Compound & Space group & measured & Method & Remark & Result \\
\hline
BiNi2InO6 & R3 & - & r²SCAN & - & highest magnetic moment on any atom 1.59 μ_B; volume magnetization μ0M 0.00 T; magnitude of the spin polarisation P at the Fermi energy 17 %; energy of the lowest non-ferromagnetic order relative to the ferromagnetic state -69 meV per magnetic atom \\
Eu3In & P63/mmc & - & r2SCAN+rVV10 & - & highest magnetic moment on any atom 7.06 μ_B; volume magnetization μ0M 1.99 T; magnitude of the spin polarisation P at the Fermi energy 58 %; energy of the lowest non-ferromagnetic order relative to the ferromagnetic state 4 meV per magnetic atom \\
WAl15Bi8As8 & C2 & - & r2SCAN+rVV10 & the magnetic order is undecided & highest magnetic moment on any atom 1.67 μ_B; volume magnetization μ0M 0.04 T; energy of the lowest non-ferromagnetic order relative to the ferromagnetic state 0.0 meV per magnetic atom \\
CoTe2O5 & Pnma & - & r2SCAN+U & - & highest magnetic moment on any atom 2.60 μ_B; volume magnetization μ0M 0.00 T; energy of the lowest non-ferromagnetic order relative to the ferromagnetic state -4 meV per magnetic atom \\
Ba4Ti4O11 & P4/mmm & - & r²SCAN & - & highest magnetic moment on any atom 0.18 μ_B; volume magnetization μ0M 0.00 T; magnitude of the spin polarisation P at the Fermi energy 0.00 %; energy of the lowest non-ferromagnetic order relative to the ferromagnetic state -20 meV per magnetic atom \\
CaV2O4 & P21/c & ordered moment = 1.06 μB (antiferromagnetic low-temperature phase, for V, neutron powder diffraction) & r2SCAN+U & - & highest magnetic moment on any atom 1.50 μ_B; volume magnetization μ0M 0.00 T; energy of the lowest non-ferromagnetic order relative to the ferromagnetic state -25 meV per magnetic atom \\
Ti2Cr2C3 & R-3m & - & GGA-PBEsol & the magnetic order is undecided & highest magnetic moment on any atom 0.54 μ_B; volume magnetization μ0M 0.00 T; magnitude of the spin polarisation P at the Fermi energy 0.00 %; energy of the lowest non-ferromagnetic order relative to the ferromagnetic state -1 meV per magnetic atom \\
InV2O5 & Cmcm & - & r2SCAN+U & the magnetic order is undecided & highest magnetic moment on any atom 1.17 μ_B; volume magnetization μ0M 0.36 T; magnitude of the spin polarisation P at the Fermi energy 100 %; energy of the lowest non-ferromagnetic order relative to the ferromagnetic state 2 meV per magnetic atom \\
MnV2O4 & I41/a & MnV2O4 (spinel, Fd-3m): saturation moment per atom = 0.3 μB & r2SCAN+U & - & highest magnetic moment on any atom 4.02 μ_B; volume magnetization μ0M 0.15 T; energy of the lowest non-ferromagnetic order relative to the ferromagnetic state -27 meV per magnetic atom \\
Ra3LaMn2O8 & Amm2 & - & r²SCAN & the magnetic order is undecided & highest magnetic moment on any atom 3.00 μ_B; volume magnetization μ0M 0.38 T; magnitude of the spin polarisation P at the Fermi energy 100 %; energy of the lowest non-ferromagnetic order relative to the ferromagnetic state 1 meV per magnetic atom \\
Gd3Ni6Sn2 & Im-3m & - & r²SCAN & the magnetic order is undecided & highest magnetic moment on any atom 7.08 μ_B; volume magnetization μ0M 0.05 T; magnitude of the spin polarisation P at the Fermi energy 40 %; energy of the lowest non-ferromagnetic order relative to the ferromagnetic state -1 meV per magnetic atom \\
Sc15MoC8 & P3m1 & - & r²SCAN & - & highest magnetic moment on any atom 0.27 μ_B; volume magnetization μ0M 0.05 T; magnitude of the spin polarisation P at the Fermi energy 34 %; energy of the lowest non-ferromagnetic order relative to the ferromagnetic state 8 meV per magnetic atom \\